| crystal | symmetry | system | functional | remark | result | experimental value |
|---|---|---|---|---|---|---|
| In3AsSb2 | Imm2 | -1.5% uniaxial strain along [100] | DFT (PBEsol) | - | wavenumber of the lowest-lying optical phonon at the Brillouin zone centre (negative if imaginary) 34.03 cm⁻¹ | - |
| Cs2KLiCl4 | P4mm | - | rSCAN | doubtful | directionally averaged hole effective mass (harmonic mean) 1.825 m_0 | - |
| 312 MAX phase Ti3C2Ge | - | +1.6% biaxial strain in the (0001) plane | DFT (r2SCAN) | doubtful: the average over energy may be far from the value at the Fermi level itself, and can even change the other way | near-Fermi-level density of states (DOS, window half-width ≈ 0.4 eV) 0.303 states/eV per atom | - |
| zinc-blende GaN | F-43m | - | PET-OMat-S (machine-learned potential) | - | bulk modulus B_0 165 GPa | GaN (hexagonal, P63mc): bulk modulus 193 GPa (Voigt average of measured single-crystal stiffnesses) |
| zinc-blende SiGe | F-43m | - | DFT (PBEsol) | - | directionally averaged hole effective mass (harmonic mean) 0.143 m_0 | - |
| Ni3IrFe2B6 | Amm2 | - | DFT (PBE) | - | near-Fermi-level density of states (DOS, window half-width ≈ 0.4 eV) 0.404 states/eV per atom; spin polarization around the Fermi energy -8.54 %; highest spin magnetic moment among all atomic sites 1.398 μB | - |
| zinc-blende HgSe | F-43m | - | DFT (PBEsol) | - | cell volume per atom 29.5 A^3/atom | volume 27.98 Å³/atom (diffraction) |
| TiO2(B) | C2/m | +1.5% uniaxial strain along [010] | PET-MAD-S 1.6 (machine-learned potential) | - | elastic strain energy 1.874 meV/atom; axial stress under uniaxial loading (tensile positive) 3.354 GPa | - |
| wurtzite MgSe | - | - | HSE06@PBE | - | computed energy gap 3.58 eV | MgSe (zinc blende, F-43m): band gap 4.05 eV (300 K) |
| Si3GeN4SeO | P1 | +1.5% biaxial strain in the (100) plane | DFT (r2SCAN) | - | elastic strain energy 6.199 meV/atom; mean in-plane normal stress in the tension-positive convention 5.019 GPa | - |
| AlN | Fm-3m | - | PBE+SOC | - | computed E_g^dir 5.659 eV | AlN (F-43m): smallest direct gap 5.93 eV (film, spectroscopic ellipsometry) |
| YKSi2O6 | I-42m | - | MACE-MPA-0+D3(BJ) (machine-learned potential) | - | formation energy -2.86 eV/atom | - |
| Mo3WS8 | Imm2 | - | PET-OMat-S+D3(BJ) (machine-learned potential) | - | wavenumber of the lowest-lying optical phonon at the Brillouin zone centre (negative if imaginary) 26.18 cm⁻¹ | - |
| Nb2LiKO6 | R3m | -0.8% biaxial strain in the (0001) plane | DFT (r2SCAN) | - | cell volume per atom 15.3 A^3/atom | - |
| SnPbO3 | Amm2 | +2.25% biaxial strain in the (010) plane | GW (G0W0 from PBE) | - | computed energy gap 1.48 eV | unstrained SnPbO3 (Fd-3m): band gap 2.8 eV (powder, UV-vis diffuse reflectance) |
| TiAs | Fm-3m | - | PET-OMat-S (machine-learned potential) | - | cell volume per atom 17.5 A^3/atom | - |
| Ag4ScMg3 | Im-3m | - | DFT (PBE) | - | DOS at the Fermi level 0.624 states/eV per atom | - |
| Pr3ZnC | Pm-3m | - | SevenNet-l3i5 (machine-learned potential) | - | wavenumber of the lowest-lying optical phonon at the Brillouin zone centre (negative if imaginary) 44.57 cm⁻¹ | - |
| Cd2Mn2SeTe3 | P3m1 | +1.5% uniaxial strain along [1-100], other dimensions held | DFT (PBE) | - | ⟨d_NN⟩ 2.898 Å; smallest first-neighbour distance of manganese 2.785 Å; maximum first-shell Mn–neighbour separation r_max 3.511 Å | - |
| Ir3PdSiGe3 | Pm | - | MACE-MPA-0 (machine-learned potential) | - | formation energy -0.45 eV/atom | - |
| Ti3TaSi2Ge2 | Pmmm | -4.5% biaxial strain in the (100) plane | DFT (PBE) | - | maximum first-shell Ta–neighbour separation r_max 2.906 Å; strain perpendicular to the (100) plane 4.819 % | - |
| Mn2NiNbO6 | R3 | - | DFT (PBEsol) | not the ground state | ρ 5.771 g cm⁻³; ⟨d_NN⟩ 1.952 Å; a 5.014 Å; unit cell dimension c 14.17 Å; average of the 6 shortest interatomic distances from the Ni site 2.090 Å | - |
| V2NbTa3N6 | P321 | +1.6% biaxial strain in the (0001) plane, other dimensions held | DFT (PBEsol) | doubtful | near-Fermi-level density of states (DOS, window half-width ≈ 0.4 eV) 0.226 states/eV per atom | - |
| HfZr3O8 | P-4m2 | +0.5% biaxial strain in the (001) plane | PET-OMat-S (machine-learned potential) | - | elastic strain energy 0.963 meV/atom; mean in-plane normal stress in the tension-positive convention 2.669 GPa | - |